First-principles data

- La2OSeF2 (space group R-3m, No. 166): r2SCAN meta-GGA cell volume per atom 18.5 Å³ per atom
- MnPd4Cu3Ni (space group Fmm2): DFT (PBEsol) density of states within about 0.2 eV of the Fermi energy 0.649 states/eV per atom, spin polarization near the Fermi level -6.15 %, maximum local spin moment 3.571 μB
- yttrium trihydride (space group Pmmn, No. 59): DFT (PBEsol) harmonic average of the effective mass of holes over crystal directions 0.300 m_e
- WMo4Si3 (space group I4/mcm), +0.75% shear strain between [100] and [001]: DFT (PBEsol) density of states within about 0.4 eV of the Fermi energy 0.660 states/eV per atom, strain energy 0.269 meV per atom, shearing stress (τ) 0.824 GPa
- C18H16N4O2 (space group P-1, No. 2): GLLB-SC harmonic average of the effective mass of holes over crystal directions 5.015 m_e
- xenon (space group R-3m, No. 166), at a pressure of 4 GPa: optB88-vdW enthalpy difference with respect to fcc -0.23 meV per atom
- L10 PtFe (space group P4/mmm, No. 123): MACE-MPA-0 (machine-learned potential) (remark: not the ground state) cell volume per atom 14.1 Å³ per atom [expt.: volume 13.70 Å³/atom (diffraction)]
- GeSn11 (space group P31m, No. 157): r2SCAN meta-GGA ρ_calc 5.582 g/cm³, average nearest-neighbor distance 2.763 Å, cell parameter a 7.925 Å, c-axis lattice parameter 7.538 Å, average nearest-neighbor distance at the 4-coordinate Sn site 2.824 Å
- Cs4BeAs2 (space group R-3m, No. 166): HSE12s calculated min. direct gap 1.705 eV
- Cu3SbTe4 (space group C2/m): WC density of states within about 0.2 eV of the Fermi energy 0.407 states/eV per atom
- Sr3Sb2P (space group P-62m): MACE-MPA-0 (machine-learned potential) (remark: without LO-TO splitting) maximum zone-center phonon frequency (no LO-TO splitting) 276 1/cm
- Ga6S2OSe6 (space group Imm2, No. 44): HLE16 (remark: doubtful) harmonic average of the effective mass of holes over crystal directions 2.636 m_e
- VZnHgGa (space group I4/mmm, No. 139): HSE06 hybrid DFT density of states within about 0.4 eV of the Fermi energy 0.259 states/eV per atom
- Hf2MoCd (space group P4/mmm, No. 123), with the lattice vectors of Hf2MoIn: r2SCAN meta-GGA density of states within about 0.2 eV of the Fermi energy 0.708 states/eV per atom, mean Fermi speed 3.833 10⁵ m/s, arithmetic mean of the Voigt and Reuss shear moduli 48.81 GPa, E_VRH 129.1 GPa, elastic constant C11 203.6 GPa, elastic constant C12 96.42 GPa
- Pd3Pt2Ni3 (space group R3m, No. 160), FM state: DFT (PBEsol) density of states within about 0.4 eV of the Fermi energy 1.478 states/eV per atom, spin polarization near the Fermi level -43.02 %, maximum local spin moment 0.817 μB
- HfO3 (space group Cmcm, No. 63): r2SCAN+D3(BJ) electron effective mass 0.96 m_e
- AuAgC4P4 (space group P2/c, No. 13): DFT (PBEsol) (remark: doubtful) harmonic average of the effective mass of holes over crystal directions 1.147 m_e
- Cu2HgGeS2Te2 (space group Fmm2): SG4 cell volume per atom 23.5 Å³ per atom
- Pb3ZnSTe3 (space group R3m, No. 160): r2SCANh photon energy at which the absorption coefficient reaches 10 μm⁻¹ 2.275 eV, reflectivity R(λ = 589 nm) 31.51 %, n(589 nm) 3.538, absorption index k at 589 nm 0.265, n(193 nm) 1.008, absorption index k at 193 nm 1.899
- Ag2Ga2SSe3 (space group P1, No. 1), P1 ordered phase, 50% dissimilar pairs: PET-OMat-S (machine-learned potential) energy relative to the C2 ordering 118.4 meV per atom
- Pd2Co3Pt2Ni (space group I-4m2, No. 119), +1.5% (100) biaxial strain, out-of-plane dimension fixed: r2SCAN meta-GGA (remark: doubtful: the cells may differ in a second way, such as a distortion that only some of them made, so their differences needn't come from the stated change) density of states within about 0.2 eV of the Fermi energy 1.008 states/eV per atom
- WO3 (space group Pbcn), at 4 GPa: DFT (PBEsol) cell volume per atom 12.6 Å³ per atom [expt.: WO3 (P21/c) at ambient pressure: volume 13.24 Å³/atom (diffraction)]
- Ca2MgAuN (space group P4/mmm, No. 123): SevenNet-l3i5 (machine-learned potential) (remark: without LO-TO splitting) maximum zone-center phonon frequency (no LO-TO splitting) 568 1/cm
- Re3SnS4Te4 (space group R3m, No. 160): MS0 (remark: doubtful: it includes the strain energy of another functional's geometry) heat of formation -0.25 eV/atom